Calculated properties

CuSrS2 in P4/mmm, tetragonal / HSE06 hybrid DFT / density of states N(E) averaged over approximately EF ± 0.2 eV 0.186 states/eV per atom / ⟨vF⟩ 10.34 10⁵ m/s
NiPd2RuSi4 in Pm, monoclinic, -0.5% uniaxial strain along [010] / HSE06 hybrid DFT / density of states N(E) averaged over approximately EF ± 0.2 eV 0.144 states/eV per atom
Ru2NiCu5 in P3m1 / PBEsol+SOC / density of states N(E) averaged over approximately EF ± 0.2 eV 0.842 states/eV per atom
Ni2CuGa in P4/mmm / WC / density of states N(E) averaged over approximately EF ± 0.2 eV 0.294 states/eV per atom
AuRhV in I4mm, tetragonal, on the lattice of NbRhAu / PBEsol+SOC / density of states N(E) averaged over approximately EF ± 0.2 eV 0.886 states/eV per atom / maximum site-projected spin moment 0.441 μB / largest absolute orbital contribution to an atom's magnetic moment 0.007 μB
Sn2In4FeSc2 in I4/mmm, tetragonal / DFT (PBEsol) / density of states N(E) averaged over approximately EF ± 0.2 eV 0.440 states/eV per atom / Voigt–Reuss–Hill shear modulus 18.12 GPa / aggregate Young's modulus Y (VRH) 50.40 GPa / single-crystal elastic constant C11 126.5 GPa / single-crystal elastic constant C12 39.02 GPa / single-crystal elastic constant C13 56.93 GPa
antiperovskite tetracobalt nitride / AM05 / density of states N(E) averaged over approximately EF ± 0.2 eV 1.354 states/eV per atom / spin polarisation near the Fermi level -78.14 % / maximum site-projected spin moment 1.894 μB [lab value: Co4N (Pm-3m): ordered moment 1.43 μB (film, for Co, 300 K, XMCD)]
Au5CaSi2 in Immm, orthorhombic, -0.5% uniaxial strain along [010] / DFT-LDA / density of states N(E) averaged over approximately EF ± 0.2 eV 0.313 states/eV per atom
TaRuPb2O6 in P4/mmm, tetragonal / r2SCAN+rVV10 / density of states N(E) averaged over approximately EF ± 0.2 eV 0.215 states/eV per atom / spin polarisation near the Fermi level -93.55 % / maximum site-projected spin moment 0.778 μB
Ta2Co3NiSi4 in C222, on the lattice of Hf2Co3NiSi4 / WC / density of states N(E) averaged over approximately EF ± 0.2 eV 0.763 states/eV per atom
ordered W0.5Mo0.5O3 in P4/mmm, tetragonal / revTPSS / density of states N(E) averaged over approximately EF ± 0.2 eV 0.177 states/eV per atom
SbSe in Imm2, -4.5% biaxial strain in the (010) plane, other dimensions held / LAK / density of states N(E) averaged over approximately EF ± 0.2 eV 0.102 states/eV per atom
Ag2W2NbMo3 in Pmm2, orthorhombic, at 3 GPa / DFT-LDA / density of states N(E) averaged over approximately EF ± 0.2 eV 0.945 states/eV per atom
ZrVMoN3 in I4mm, on the lattice of ZrTiMoN3 / SCAN (remark: doubtful: the cells may be in different spin or electronic states, so their differences needn't come from the stated change) / density of states N(E) averaged over approximately EF ± 0.2 eV 0.417 states/eV per atom
Fe2YBaO5 in P4/mmm, tetragonal / LAK (remark: not the ground state) / density of states N(E) averaged over approximately EF ± 0.2 eV 0.129 states/eV per atom / spin polarisation near the Fermi level -88.50 % / maximum site-projected spin moment 3.965 μB
Ni2Pt3Ir2 in R3m, rhombohedral / DFT (PBEsol) / density of states N(E) averaged over approximately EF ± 0.2 eV 1.489 states/eV per atom / spin polarisation near the Fermi level -17.71 % / maximum site-projected spin moment 0.599 μB
PtRh2Sc3 in P4/mmm, tetragonal / WC (remark: doubtful) / density of states N(E) averaged over approximately EF ± 0.2 eV 0.473 states/eV per atom
SnScGd in I4/mmm, tetragonal / rMS-RPBEl / density of states N(E) averaged over approximately EF ± 0.2 eV 0.604 states/eV per atom / spin polarisation near the Fermi level 58.52 % / maximum site-projected spin moment 7.055 μB
ZnRu2Nb in Fm-3m, cubic / r2SCAN meta-GGA / density of states N(E) averaged over approximately EF ± 0.2 eV 0.827 states/eV per atom / ⟨vF⟩ 3.743 10⁵ m/s / Voigt–Reuss–Hill shear modulus 90.11 GPa / aggregate Young's modulus Y (VRH) 239.5 GPa / single-crystal elastic constant C11 319.5 GPa / single-crystal elastic constant C12 189.8 GPa
Re5Si in Cmmm, orthorhombic / WC / density of states N(E) averaged over approximately EF ± 0.2 eV 1.018 states/eV per atom
RhNb in Cmmm, orthorhombic / SOGGA / density of states N(E) averaged over approximately EF ± 0.2 eV 0.889 states/eV per atom / ⟨vF⟩ 4.028 10⁵ m/s
Nb2Ta2Ti2C3 in C2/m, monoclinic / optB88-vdW / density of states N(E) averaged over approximately EF ± 0.2 eV 0.589 states/eV per atom
TiV4C5 in R-3m, rhombohedral, at 1.5 GPa / r2SCAN meta-GGA / density of states N(E) averaged over approximately EF ± 0.2 eV 0.395 states/eV per atom
SnCsTe2 in I4/mcm, tetragonal / HSE06 hybrid DFT / density of states N(E) averaged over approximately EF ± 0.2 eV 0.306 states/eV per atom